According to PBEsol, Zn₂SeTe (R3m) (+0.5% biaxial strain in the (0001) plane) (remark: without LO-TO splitting) has a highest zone-center phonon frequency of 212 cm⁻¹. At the LAK level, PbAl₂SnO₆ (R32) shows a calculated band gap of 0.46 eV. According to PET-OMat-S (machine-learned potential), α-quartz GeO2 (P3221) (at 1.5 GPa) has a volume of 13.8 Å³ per atom. In the lab, GeO2 (P3221) at ambient pressure shows a volume of 13.53 Å³/atom (diffraction). At the PBEsol level, YGe2TaO6 (P4/mmm) (remark: doubtful) shows a hole mass (harmonic mean over directions) of 1.837 m_e. At the rev-vdW-DF2 level, MoWS₄ (P6̄m2) shows a formation energy of -1.00 eV per atom. At the PBE level, Ti₃N₂O₃ (Cmc2₁) (+2.4% biaxial strain in the (001) plane) shows a hole mass (harmonic mean over directions) of 1.477 m_e, an energy relative to the unstrained cell of 14.83 meV/atom and a mean in-plane stress, positive in tension of 8.255 GPa. At the r2SCAN level, HfZrGe₂O₈ (P2) (-1% biaxial strain in the (100) plane) shows a longest distance from Hf to its first shell of neighbours of 2.077 Å and a strain normal to the (100) plane of 1.162 %. According to SevenNet-0 (machine-learned potential), Fe₅Pt₃ (Cmmm) (remark: doubtful: it relaxed to a cell whose proportions differ from the given one's by over 8%) has a volume of 13.4 Å³ per atom. According to rSCAN, ZrSiSe₄ (P4̄m2) (at 4 GPa) has a density of states within about 0.2 eV of the Fermi level of 0.161 states/eV per atom. At the PBE level, RhNi₂ (P3̄m1) shows a lowest optical phonon at the zone centre (negative if imaginary) of 107.7 cm⁻¹. According to r2SCAN+rVV10, LuCo₄B (P6/mmm) (spins ferromagnetic) has a density of states within about 0.4 eV of the Fermi level of 0.870 states/eV per atom, a spin polarisation near the Fermi level of -61.39 % and a largest spin moment on one atom of 1.838 μB. According to HSE06@PBE, InBN₂ (R3m) has a calculated band gap of 1.91 eV.